Calculated properties

TaNbCN [P3m1] by LAK -> mean density of states in a window of roughly ±0.4 eV centred on EF 0.490 states/eV per atom
orthorhombic WGeSi [Fmm2], neutral Si on the Ge site (next to 1 Ge, 4 Si and 5 W), 27 atoms/cell by LDA -> mean density of states in a window of roughly ±0.4 eV centred on EF 0.211 states/eV per atom
δ-TiCu [P4/mmm], neutral Cu vacancy, 32-atom cell by PBEsol -> mean density of states in a window of roughly ±0.4 eV centred on EF 1.185 states/eV per atom
romarchite (SnO) by vdW-DF-cx -> mean density of states in a window of roughly ±0.4 eV centred on EF 0.048 states/eV per atom
orthorhombic TiNb7N8 [Pmm2] by LDA -> mean density of states in a window of roughly ±0.4 eV centred on EF 0.283 states/eV per atom
TiSb2 [I4/mcm], neutral Ti interstitial, 24-atom cell by LDA -> mean density of states in a window of roughly ±0.4 eV centred on EF 0.616 states/eV per atom
tetragonal LaMnSi [P4/nmm] by PBEsol -> mean density of states in a window of roughly ±0.4 eV centred on EF 0.863 states/eV per atom, spin polarization ratio near the Fermi energy -46.92 %, maximum site-projected spin moment 1.830 μB; vs experiment: ordered moment 3.27 μB (powder, for Mn, 1.4 K, neutron diffraction)
cubic Be4NiSi [F-43m], neutral Be on the Ni site, 24 atoms/cell by WC -> mean density of states in a window of roughly ±0.4 eV centred on EF 0.236 states/eV per atom
cubic Na2AuSn [F-43m], neutral Au vacancy, 32 atoms/cell by WC -> mean density of states in a window of roughly ±0.4 eV centred on EF 0.355 states/eV per atom
orthorhombic Sr3Ca3Hg4 [Amm2] by PBE+D3 -> mean density of states in a window of roughly ±0.4 eV centred on EF 0.837 states/eV per atom
tetragonal Hf2Ge [I4/mcm] by LDA -> mean density of states in a window of roughly ±0.4 eV centred on EF 0.465 states/eV per atom
cubic Nb6InSn [Pm-3], neutral Sn on the In site, 32 atoms/cell by PBE (remark: doubtful) -> mean density of states in a window of roughly ±0.4 eV centred on EF 1.157 states/eV per atom